Calculated properties

crystal; space group; system; functional; result; experimental value
LaPO4; P21/c; on the r2SCAN structure; HISS; theoretical band gap 8.5 eV; optical gap = 8.0 eV (host exciton creation energy near 10 K)
RhPb; P6/mmm, No. 191; -; PET-MAD (a learned potential that was trained on r2SCAN), at its own relaxed structure and not DFT's; energy of formation -0.1 eV/atom; formation enthalpy = -33 kJ/mol (high-temperature direct synthesis calorimetry)